rock-salt sodium iodide
functional: r²SCAN
static permittivity: 7.0
measured: static permittivity 7.3

Mn5Si3-type Zr5Si3 (space group P6_3/mcm)
functional: SCAN
volume: 19.3 Å³ per atom
measured: volume 18.71 Å³/atom (diffraction)

thallium(I) chloride (space group Pm-3m)
functional: r²SCAN
remark: of the electrons alone, at long wavelengths
refractive index: 2.22
birefringence: 0.000
measured: refractive index 2.198 (cubic, at 750 nm)

chalcopyrite CdSnP2 (space group I-42d)
functional: LDA
volume: 24.4 Å³ per atom

defect chalcopyrite mercury gallium selenide (space group I-4)
functional: vdW-DF-cx
volume: 25.4 Å³ per atom

V4O7 (space group P-1)
functional: SCAN
lattice constant a: 5.551 Å
lattice constant b: 6.772 Å
lattice constant c: 6.941 Å
cell angle α: 64.27 degrees
cell angle β: 70.75 degrees
cell angle γ: 75.42 degrees
measured: a = 5.504 Å (four-circle X-ray diffraction, on the paper's own axes)

Nd10OSe14 (space group I41/acd)
functional: LAK
energy of formation: -2.19 eV per atom

1T-nickel ditelluride
functional: PBE0
volume: 23.0 Å³ per atom
measured: volume 22.94 Å³/atom (diffraction)

alpha-strontium metasilicate
functional: PET-OMat (a learned potential that was trained on PBE), at its own relaxed structure and not DFT's
energy of formation: -3.02 eV per atom
measured: formation enthalpy -1633.9 kJ/mol (298 K)

NaCl-type thulium arsenide
functional: r2SCANh
lattice constant a: 5.716 Å
measured: a = 5.711 Å (NaCl type)

GdAgGe (space group P-62m)
functional: rev-vdW-DF2
lattice constant a: 7.182 Å
lattice constant c: 4.227 Å
measured: a = 7.17, c = 4.241 Å (hexagonal ZrNiAl-type, single crystal, 300 K, powder XRD)

niobium triselenide (space group P2_1/m)
functional: GGA-PBE
isotropic shear modulus: 11.3 GPa
isotropic Young's modulus: 27.7 GPa
isotropic Poisson's ratio: 0.231
elastic constant C11: 7.3 GPa
elastic constant C12: 3.6 GPa
elastic constant C13: 9.3 GPa
measured: Young's modulus 250 GPa (298 K, along chain axis, vibrating reed)